Calculated properties

We ran HSE06 hybrid DFT on Ir substituting for Sc in wolframite-type ScNbO4 (P2/c) (1 in 8) and found that its theoretical widest band gap in the vicinity of the Fermi level is 3.013 eV and its theoretical energy separation between the highest filled and lowest empty states is 3.013 eV. As measured, ScNbO4 (P2/c) has an optical gap of 4.8 eV (from a fit with excitons, not a Tauc plot, at room temperature, by diffuse reflectance, on a powder).
We ran HSE06 hybrid DFT on Ga3Al3PAs5 (P1) and found that its theoretical widest band gap in the vicinity of the Fermi level is 2.024 eV and its theoretical energy separation between the highest filled and lowest empty states is 2.024 eV.
We ran HSE06 hybrid DFT on a v_H× center in hexagonal LaH3O3 (P63/m) (28 atoms/cell) (remark: doubtful) and found that its theoretical widest band gap in the vicinity of the Fermi level is 2.654 eV.
We ran HSE06 hybrid DFT on a neutral Sn vacancy (site 1 of 2) in Sn3GeO8 (C222) (36-atom cell) and found that its theoretical widest band gap in the vicinity of the Fermi level is 1.015 eV, its theoretical energy separation between the highest filled and lowest empty states is 0.616 eV, its net spin magnetisation per cell is 4 Bohr magnetons and its maximum local spin moment is 0.792 Bohr magnetons.
We ran HSE06 hybrid DFT on a Cl_S center in tetragonal CuTlS (P4/nmm) (1 out of 8) and found that its theoretical widest band gap in the vicinity of the Fermi level is 0.743 eV and its theoretical energy separation between the highest filled and lowest empty states is 0.000 eV.
When orthorhombic Bi2SrS4 (Cmcm) is calculated with OFR2, the theoretical widest band gap in the vicinity of the Fermi level is 1.104 eV and the theoretical energy separation between the highest filled and lowest empty states is 1.104 eV.
When a Ca_Cd center in cinnabar-phase cadmium telluride (doped with 3.7% calcium) is calculated with HSE06 hybrid DFT, the theoretical widest band gap in the vicinity of the Fermi level is 0.937 eV and the theoretical energy separation between the highest filled and lowest empty states is 0.937 eV. In the lab, undoped CdTe (zincblende, F-43m) shows a band gap of 1.56 eV (300 K).
We ran HSE06 hybrid DFT on an O_i× center in rhombohedral ZnAcPO (R-3m) (32 atoms/cell) and found that its theoretical widest band gap in the vicinity of the Fermi level is 1.678 eV and its theoretical energy separation between the highest filled and lowest empty states is 1.678 eV.
We ran r2SCAN meta-GGA on a v_O× center (site 4 of 4) in orthorhombic Sn2PbBaO6 (Pmm2) (40 atoms/cell) and found that its theoretical widest band gap in the vicinity of the Fermi level is 0.997 eV and its theoretical energy separation between the highest filled and lowest empty states is 0.997 eV.
We ran HSE06+D3(BJ) on a S_Se center (site 2 of 4) in monoclinic GaIn7Te4Se4 (Pm) (doped with 25% sulfur) and found that its theoretical widest band gap in the vicinity of the Fermi level is 0.738 eV and its theoretical energy separation between the highest filled and lowest empty states is 0.738 eV.
We ran GGA-PBEsol on Mg2Mo3O8 (P63mc) (remark: doubtful: a label or description may not fit the structure that was computed) and found that its theoretical widest band gap in the vicinity of the Fermi level is 0.848 eV and its theoretical energy separation between the highest filled and lowest empty states is 0.848 eV.
When tetragonal Ge3Si2 (I41/amd) is calculated with HSE06 hybrid DFT, the theoretical widest band gap in the vicinity of the Fermi level is 0.955 eV and the theoretical energy separation between the highest filled and lowest empty states is 0.955 eV. As measured, Si0.4Ge0.6 (alloy, amorphous) has an optical gap of 1.41 eV (film, hydrogenated alloy).
We ran HLE17 on wurtz-stannite Cu2MgSiSe4 and found that its theoretical widest band gap in the vicinity of the Fermi level is 1.683 eV and its theoretical energy separation between the highest filled and lowest empty states is 1.683 eV.
When a S_Cl center (next to 1 V) in orthorhombic VK2Cl3F (Immm) (1 out of 15) is calculated with HSE12 (remark: not the ground state), the theoretical widest band gap in the vicinity of the Fermi level is 2.768 eV, the theoretical energy separation between the highest filled and lowest empty states is 2.768 eV, the net spin magnetisation per cell is 14 Bohr magnetons and the maximum local spin moment is 2.404 Bohr magnetons.
We ran DFT-LDA on monoclinic GeS2O8 (C2/m) and found that its theoretical widest band gap in the vicinity of the Fermi level is 3.561 eV and its theoretical energy separation between the highest filled and lowest empty states is 3.561 eV.
We ran DD-r2SCANH on a Br_Cl center in tetragonal cesium sodium iron chloride (I4/mmm) (1 out of 18) and found that its theoretical widest band gap in the vicinity of the Fermi level is 4.212 eV, its theoretical energy separation between the highest filled and lowest empty states is 4.212 eV, its net spin magnetisation per cell is 15 Bohr magnetons and its maximum local spin moment is 4.288 Bohr magnetons. Measurements on Cs2NaFeCl6 (Fm-3m) find an optical gap of 2.1 eV (roughly, at room temperature, by optical absorption and photoluminescence, on a single crystal).
We ran HSE06 hybrid DFT on a neutral Fr vacancy in FrKAu4P2 (I-4m2) (32-atom cell) and found that its theoretical widest band gap in the vicinity of the Fermi level is 1.751 eV and its theoretical energy separation between the highest filled and lowest empty states is 0.000 eV.
We ran HSE06 hybrid DFT on Ti-site vanadium in orthorhombic TiZr2GeO8 (C222) (1 out of 4) (remark: doubtful) and found that its theoretical widest band gap in the vicinity of the Fermi level is 3.434 eV.
When a Sn_Si center in orthorhombic Ag2SiS3 (Cmc21) (1 out of 6) is calculated with DD-r2SCANH, the theoretical widest band gap in the vicinity of the Fermi level is 2.344 eV and the theoretical energy separation between the highest filled and lowest empty states is 2.344 eV.
When a Cl_S center (next to 1 Mo and 2 W) in a sheet of MoWS2Te2 (1 out of 12) is calculated with HSE06 hybrid DFT, the theoretical widest band gap in the vicinity of the Fermi level is 1.318 eV and the theoretical energy separation between the highest filled and lowest empty states is 0.000 eV.
We ran HSE06 hybrid DFT on a Te_P center (site 3 of 3) in monoclinic AlIn5P6 (C2) (1 out of 18) and found that its theoretical widest band gap in the vicinity of the Fermi level is 1.569 eV and its theoretical energy separation between the highest filled and lowest empty states is 0.000 eV.
We ran HSE06 hybrid DFT on an Y_W center (site 2 of 2) in monoclinic tungsten trioxide (P21/c) (1 out of 8) (remark: doubtful: the cell isn't fully relaxed) and found that its theoretical widest band gap in the vicinity of the Fermi level is 2.017 eV, its theoretical energy separation between the highest filled and lowest empty states is 2.017 eV, its net spin magnetisation per cell is 3 Bohr magnetons and its maximum local spin moment is 0.789 Bohr magnetons. In experiments on undoped WO3 (P21/c), the band gap is 2.6 eV (bulk).
When an Au_Al center in Rh2O3(II)-type alumina (1 out of 16) is calculated with N12-SX, the theoretical widest band gap in the vicinity of the Fermi level is 2.932 eV, the theoretical energy separation between the highest filled and lowest empty states is 2.314 eV, the net spin magnetisation per cell is 2 Bohr magnetons and the maximum local spin moment is 0.976 Bohr magnetons. Experiment gives undoped Al2O3 (phase not stated) a band gap of 8.7 eV (approximate value).
When Si substituting for Ga (site 2 of 3) in Ga3Al5Sb8 (R3m) (11.1% Si) is calculated with r2SCAN meta-GGA, the theoretical widest band gap in the vicinity of the Fermi level is 0.434 eV and the theoretical energy separation between the highest filled and lowest empty states is 0.000 eV.